## indium nitride InN, (10-10) facet, 12.4 Å thick
hybrid DFT (HSE06) results
calculated band gap E_g: 0.86 eV
experiment: bulk InN (P63mc): band gap = 0.7 eV (300 K, direct)

## Sc2Se2Te (R-3m, No. 166)
rVV10 results
heat of formation: -1.46 eV atom⁻¹

## C5GeSi4Sn2 (P3m1, No. 156), neutral H interstitial (H_i), cell size N_atoms = 36
DFT-PBEsol results
DOS near E_F (about ±0.4 eV): 0.104 states/eV per atom

## titanium chromium carbide TiCrC2 (R-3m, No. 166), (10-10) facet, 3.4 Å thick
DFT-PBE results
remark: doubtful
vacuum work function: 3.98 eV

## NiPdSeTe(11-20) (P3m1, No. 156), 4.0 Å thick
DFT-PBE results
vacuum work function: 4.52 eV

## InAlO3 (C2/m)
DFT-PBE results
mean atomic volume: 12.2 Å³ per atom

## Hf4S4SeTe3 (Cm, No. 8)
PBE+D3(BJ) results
DOS near E_F (about ±0.4 eV): 0.139 states/eV per atom
ΔE_mix vs. P21/m HfSSe and P21/m HfSTe: 4.381 meV atom⁻¹

## ThCr2Si2-type As2BaRh2(101), 11.5 Å thick
DFT-PBEsol results
DOS near E_F (about ±0.2 eV): 0.527 states/eV per atom

## Pt, neutral interstitial Pt (Pt_i), 27-atom host supercell, chemical potentials taken from the elemental phases
GFN1-xTB (tight binding) results
E_form: 3.61 eV

## yttrium tantalum oxide YTaO4 (P21, No. 4), (001) facet, 10.6 Å thick
DFT-PBEsol results
mean distance to the closest neighbouring atom: 2.021 angstrom
film thickness t from the outermost nuclear positions: 9.615 angstrom
shortest nearest-neighbor distance: 1.958 angstrom

## gallium sulfide GaS (P63mc, No. 186), freestanding sheet, 2-layer slab
HSE06@PBE results
calculated band gap E_g: 2.81 eV
experiment: GaS (beta-GaS, hexagonal layered, P63/mmc): band gap = 2.44 eV (few layers, 10.3 nm, spectroscopic imaging ellipsometry)

## calcium zinc oxide CaZnO2 (R-3m, No. 166), (11-20) facet, 6.4 Å thick
DFT-PBEsol results
electron affinity (EA): 2.64 eV

## LaO8Si2Ta(100) (I-4m2, No. 119), 3.4 Å thick
DFT (r2SCAN) results
γ_surf: 0.95 J m-2

## RbKBaSr5 (Amm2)
DFT (r2SCAN) results
density: 2.293 g/cm³
mean distance to the closest neighbouring atom: 4.362 angstrom
length of lattice vector a: 7.306 angstrom
b lattice parameter: 8.886 angstrom
unit-cell parameter c: 15.62 angstrom
average distance between Ba and its 12 nearest neighbours: 4.475 angstrom

## Ti4NiPt3Si4 (P-43m)
PET-OMat-S (machine-learned potential) results
heat of formation: -0.89 eV atom⁻¹

## L21 AlFe2V
DFT-PBEsol results
length of lattice vector a: 5.639 angstrom
experiment: a = 5.763 Å (powder X-ray diffraction)

## cobalt nickel phosphide Co2Ni4P3 (Amm2, No. 38)
LAK results
DOS near E_F (about ±0.4 eV): 0.329 states/eV per atom

## CoAl5 (P2/m), (001) surface, 19.4 Å film
DFT (r2SCAN) results
remark: doubtful: it includes the strain energy of another functional's geometry
γ_surf: 1.08 J m-2

## O8Si2SnTi (P3m1, No. 156)
DFT-PBEsol results
remark: doubtful: the cell and its end members may not have kept one structure
ΔE_mix vs. P3m1 TiSi3O8 and P3m1 TiSn3O8: 2.724 meV atom⁻¹

## rock-salt ClLi(110) (Fm-3m, No. 225), 9.0 Å thick
SevenNet-l3i5 (machine-learned potential) results
γ_surf: 0.31 J m-2

## C5HfSi4 (I-4, No. 82), neutral vacant C site (VC) (next to 4 Si), 40-atom host supercell, chemical potentials taken from the elemental phases
PET-MAD-S 1.6 (machine-learned potential) results
E_form: 3.64 eV

## CsRbNa4B2O6 (Pmm2)
DFT-PBEsol results
remark: doubtful: it includes the strain energy of another functional's geometry
ΔE_mix vs. Pmmn CsNa2BO3 and Pmmn RbNa2BO3: 1.252 meV atom⁻¹

## TiIrO4 (P-421m), neutral Ti vacancy, 24-atom cell, from the pure elements
vdW-DF-cx results
remark: doubtful: it includes the strain energy of another functional's geometry
E_form: 10.20 eV

## cobalt nickel aluminum arsenide CoNiAlAs (Pmc21, No. 26), (010) facet, 5.7 Å thick
AM05 results
DOS near E_F (about ±0.2 eV): 0.700 states/eV per atom

## 3R-MoS2 (R3m, No. 160), freestanding sheet, 3-layer slab
hybrid DFT (HSE06) results
remark: doubtful
electron affinity (EA): 4.27 eV
experiment: MoS2 (P63/mmc): electron affinity = 4 eV

## Li-Mg compound LiMg2 (P63/mmc, No. 194)
DFT-PBE results
length of lattice vector a: 3.151 angstrom
unit-cell parameter c: 15.12 angstrom
density: 1.419 g/cm³
mean distance to the closest neighbouring atom: 3.064 angstrom
shortest nearest-neighbor distance: 3.064 angstrom

## SnSb2Te4 (R-3m), sheet, 1 layer
DFT (r2SCAN) results
calculated band gap E_g: 0.78 eV

## wurtzite MgO (P63mc, No. 186), neutral Cu interstitial (Cu_i), cell size N_atoms = 36
DFT-PBEsol results
maximum host-atom displacement: 0.962 angstrom

## Ga2O8Sc2Si (C2/m, No. 12), neutral Ga on the Sc site (GaSc), cell size N_atoms = 39
DFT-PBE results
calculated largest gap near E_F: 3.250 eV
calculated E_LUMO − E_HOMO: 3.250 eV

## AsClMg2 (R-3m, No. 166)
SevenNet-0 (machine-learned potential) results
mean atomic volume: 21.7 Å³ per atom

## GaAlN2 (P3m1), (11-20) surface, 7.9 Å film
RPBE results
remark: doubtful: it includes the strain energy of another functional's geometry
γ_surf: 1.81 J m-2

## Ti-Ga-Al compound Ti2GaAl (Pmmm, No. 47), (110) facet, 4.6 Å thick
DFT (r2SCAN) results
vacuum work function: 4.35 eV